Crystal & Space group & Case & Functional & Remark & Result & expt. \\
\hline
half-Heusler ErNiSb & F-43m, #216 & - & LDA & - & atomic volume 19.8 Å³/atom & volume 20.55 Å³/atom (diffraction) \\
Si2CO6 & C2 & - & LDA & - & atomic volume 9.9 Å³/atom & - \\
Ni4SiGe3 & Cm, #8 & - & PBEsol & - & unit-cell edge length a 11.56 Å; b-axis length 3.718 Å; c-axis lattice parameter 4.872 Å; density ρ 7.770 g/cm3; mean NN distance 2.374 Å; β angle of the conventional unit cell 101.0 ° & - \\
Ti-Mo compound TiMo & Pm-3m, #221 & - & PBEsol & - & density of electronic states g(E) within roughly 0.2 eV on either side of the Fermi level 1.691 states/eV per atom; Fermi-surface average of v_F 4.262 10⁵ m/s & - \\
LaBiS2Cl2 & R3m, #160 & at 6 GPa & PBE & - & calculated direct gap E_g,dir 2.398 eV & - \\
BaSrRu2O6 & Fm-3m & - & SevenNet-0 (machine-learned potential) & - & longitudinal acoustic velocity (polycrystalline average) 5.653 km/s; speed of sound (shear waves, polycrystal) 2.818 km/s; Debye temperature from elastic constants 400.0 K & - \\
WNi3GeSi3 & Pm & - & MACE-MPA-0 (machine-learned potential) & doubtful: it relaxed to a cell whose proportions differ from the given one's by over 8% & lowest optical-branch frequency at the BZ center (negative for an imaginary mode) 98.59 1/cm & - \\
Sn4GeSi3 & Pmm2, #25 & -2.4% biaxial strain in the (010) plane & HSE06 & doubtful: the step to a band edge, which was taken from another method's bands, may not hold here & calculated band-gap energy 0.17 eV & - \\
Rh-Co-Cu-Al compound Rh2Co3Cu3Al8 & Pmm2, #25 & - & PBEsol & - & longest Co bond length in the first coordination shell 2.483 Å & - \\
indium phosphide InP & R-3m, #166 & - & SevenNet-l3i5 (machine-learned potential) & - & atomic volume 27.1 Å³/atom & InP (F-43m): volume 25.03 Å³/atom (diffraction) \\
Fe-Co-Pd-Ni compound Fe2Co2PdNi & Cm, #8 & - & EAM (force field) & without LO-TO splitting & highest optical phonon frequency at Γ 279 1/cm & - \\
sodium telluride Na2Te & P6_3/mmc, #194 & - & WC & - & atomic volume 27.6 Å³/atom & Na2Te (Fm-3m): volume 32.42 Å³/atom (diffraction) \\
cobalt nickel silicide Co7NiSi8 & R3, #146 & - & PBEsol & - & unit-cell edge length a 6.208 Å; c-axis lattice parameter 15.25 Å; density ρ 6.811 g/cm3; mean NN distance 2.303 Å; minimum distance from Co to its nearest neighbors 2.293 Å; longest Co bond length in the first coordination shell 2.720 Å & - \\
copper aluminum telluride CuAlTe2 & P3m1, #156 & -1% biaxial strain in the (0001) plane & PET-MAD-S 1.6+D3(BJ) (machine-learned potential) & without LO-TO splitting & highest optical phonon frequency at Γ 385 1/cm & - \\
indium gallium nitride In2GaN3 & P3m1, #156 & -4.5% biaxial strain in the (0001) plane & PBEsol & - & unit-cell edge length a 3.263 Å; c-axis lattice parameter 17.24 Å; density ρ 7.134 g/cm3; mean NN distance 2.012 Å; minimum distance from Ga to its nearest neighbors 1.907 Å; longest Ga bond length in the first coordination shell 1.987 Å & - \\
3R-WS2 & R3m, #160 & - & MS2 & - & calculated direct gap E_g,dir 1.990 eV & smallest direct gap 2.06 eV (3R, 77 K, A exciton transition energy, exciton binding not added) \\
barium lanthanum niobium sulfide Ba2LaNbS6 & C2/m, #12 & +0.8% biaxial strain in the (001) plane & PET-OMAD-S (machine-learned potential) & - & E_strain 0.450 meV/atom; mean biaxial stress (tension positive) 0.334 GPa & - \\
PtNi2IrGe2Si2 & Pm, #6 & - & PET-OMat-S (machine-learned potential) & - & atomic volume 14.3 Å³/atom & - \\
cadmium zinc sulfide CdZn4S5 & R3m, #160 & - & PBEsol & - & unit-cell edge length a 3.842 Å; c-axis lattice parameter 47.48 Å; density ρ 4.386 g/cm3; mean NN distance 2.333 Å & - \\
zirconium niobium nitride ZrNbN2 & P-6m2, #187 & -1.5% biaxial strain in the (0001) plane & LDA & - & atomic volume 10.6 Å³/atom & - \\
zirconium niobium nitride Zr3NbN4 & Cmmm, #65 & +3.38% shear strain between [001] and [010] & PBEsol & - & mean NN distance 2.248 Å; minimum distance from N to its nearest neighbors 2.243 Å; longest N bond length in the first coordination shell 2.265 Å & - \\
SiO2 & P1, #1 & -3.6% biaxial strain in the (001) plane, other dimensions held & PBE & - & calculated band-gap energy 6.45 eV & unstrained SiO2 (phase not stated): band gap 9.0 eV (300 K) \\
titanium tantalum niobium carbide TiTaNbC3 & P-3m1, #164 & P-3m1 order with 33% unlike pairs & PBEsol & - & E_f -0.78 eV per atom & - \\
Sc2MgSnO6 & P-6m2 & - & PBEsol & - & E_f -2.73 eV per atom & - \\